Simulation summary

HSEsol run on potassium triniobate (KNb3O8) (Cmcm) finished: formation enthalpy = -2.8 eV/atom
LAK run on olivine-type Tm2ZnS4 finished: lattice constant a = 13.417 Å, b = 7.809 Å, c-axis lattice parameter = 6.318 Å [measured: a = 13.308, b = 7.769, c = 6.285 Å (diffraction, on the paper's own axes)]
r²SCAN0 run on Th3P4-type La3Se4 finished: lattice constant a = 9.081 Å [measured: a = 9.048 Å (diffraction)]
PBE0 run on ferrous bromide (FeBr2) (P-3m1) finished: atomic volume = 29 A^3/atom [measured: volume 25.63 Å³/atom (293 K, diffraction)]
BLYP run on La4FeSb2S10 (Pbcm) finished: spin magnetic moment μS on the iron atom = 3.07 Bohr magnetons
HISS run on rutile titania, based on the r2SCAN crystal structure finished: calculated band gap = 4.1 eV [measured: band gap 3.0 eV (rutile)]
optB86b-vdW run on nickel sulphate (NiSO4) (Cmcm) finished: atomic volume = 11 A^3/atom [measured: volume 10.68 Å³/atom (diffraction)]
r²SCAN0 run on perovskite rubidium manganese trifluoride (Pm-3m) finished: spin magnetic moment μS on the manganese atom = 4.29 Bohr magnetons
r2SCAN run on tetragonal palladium(II) sulfide finished: lattice constant a = 6.489 Å, c-axis lattice parameter = 6.637 Å [measured: a = 6.44, c = 6.64 Å (PdS type)]
PBE0 run on strontium hafnate (SrHfO3) (Pnma) finished: calculated direct band gap = 6.62 eV [measured: SrHfO3 (Pnma): band gap 6.1 eV (film, spectroscopic ellipsometry)]
r²SCAN+U run on copper(II) metaarsenite (CuAs2O4) (P42/mbc) finished: effective isotropic shear modulus μ = 17.9 GPa, effective isotropic Young modulus Y = 46.4 GPa, polycrystalline Poisson's ratio ν = 0.295, elastic stiffness constant C11 = 38.0 GPa, elastic stiffness constant C12 = 30.4 GPa, elastic stiffness constant C13 = 19.7 GPa
r²SCAN0 run on t-tellurium, at the r2SCAN+rVV10 geometry finished: calculated band gap = 1.3 eV [measured: band gap 0.34 eV (bulk)]
optB86b-vdW run on monteponite (cadmium(II) oxide) (remark: without LO-TO splitting) finished: highest optical phonon frequency at Γ = 254 cm^-1 [measured: highest zone-centre phonon 262 cm⁻¹ (rocksalt, infrared measurements)]
rev-vdW-DF2 run on chromium carbonyl (CrC6O6) (Pnma) finished: lattice constant a = 11.542 Å, b = 10.935 Å, c-axis lattice parameter = 6.215 Å [measured: a = 11.769, b = 11.092, c = 6.332 Å (diffraction, on the paper's own axes)]
r²SCAN+U run on iron(II) aluminate spinel (remark: in the listed cell's axes, as a mean over any domains of the calculated I4_1/amd structure) finished: elastic stiffness constant C11 = 276 GPa, elastic stiffness constant C12 = 171 GPa, elastic stiffness constant C13 = 171 GPa, elastic stiffness constant C33 = 276 GPa, elastic stiffness constant C44 = 123 GPa, elastic stiffness constant C66 = 123 GPa [measured: C11 266 GPa (single crystal, MHz ultrasonics), C12 182.5 GPa (single crystal, MHz ultrasonics), C44 133.5 GPa (hercynite, spinel, single crystal, 298 K)]
RPBE run on TiAl3-type TaPd3 finished: magnetization M = 0.0 Bohr magnetons per atom
HSEsol run on calcium gallate (CaGa2O4) (Pna21) finished: calculated band gap = 4.9 eV
r²SCAN0 run on rock-salt AgF (Fm-3m) finished: calculated direct band gap = 4.11 eV [measured: smallest direct gap 4.63 eV (single crystal, direct transition at zone centre)]
vdW-DF2 run on half-Heusler HoNiSb finished: formation enthalpy = -0.8 eV/atom
optB86b-vdW run on niningerite (magnesium sulphide) (remark: without LO-TO splitting) finished: highest optical phonon frequency at Γ = 237 cm^-1 [measured: highest zone-centre phonon 240 cm⁻¹ (infrared spectroscopy)]
PBEsol run on α-calcium tetraborate finished: lattice constant a = 7.822 Å, b = 9.863 Å, c-axis lattice parameter = 14.399 Å, unit cell parameter beta = 121.19 °
PET-MAD, Reuss's bound at 300 K, on a structure that the potential relaxed and DFT didn't run on AlTi4N3 MAX phase finished: incompressibility = 183 GPa [measured: bulk modulus 216 GPa (MAX phase)]
vdW-DF2 run on Cs3Nb2AsSe11 (Cc) finished: atomic volume = 35 A^3/atom [measured: volume 31.08 Å³/atom (diffraction)]
r²SCAN+rVV10 run on half-Heusler HfPdSn (F-43m) finished: calculated band gap = 0.5 eV
rev-vdW-DF2 run on full-Heusler LiPd2Ge finished: formation enthalpy = -0.6 eV/atom
r2SCAN run on L12 HfRh3 finished: E_coh = 6.47 eV/atom
vdW-DF-cx run on pyrite-type nickel disulfide (Pa-3) finished: formation enthalpy = -0.4 eV/atom [measured: formation enthalpy -131.4 kJ/mol (298 K)]
PBEsol run on stibiocolumbite (NbSbO4) finished: optical dielectric constant = 6.37
PBE run on calcite-type cadmium carbonate finished: calculated band gap = 2.6 eV
HSE06+D3 run on Pb2(VO)3(SeO3)5 (Pnma) finished: formation enthalpy = -1.4 eV/atom
r²SCAN with independent particles and r²SCAN's gap, at 589 nm run on beta-lithium gallium oxide, based on the r2SCAN crystal structure finished: refractive index = 1.81, n_max − n_min = 0.0152 [measured: refractive index 1.7351 (single crystal, at 580 nm, least principal value)]
PBE run on Sr2(VO)3(SeO3)5 (Pnma) finished: formation enthalpy = -1.7 eV/atom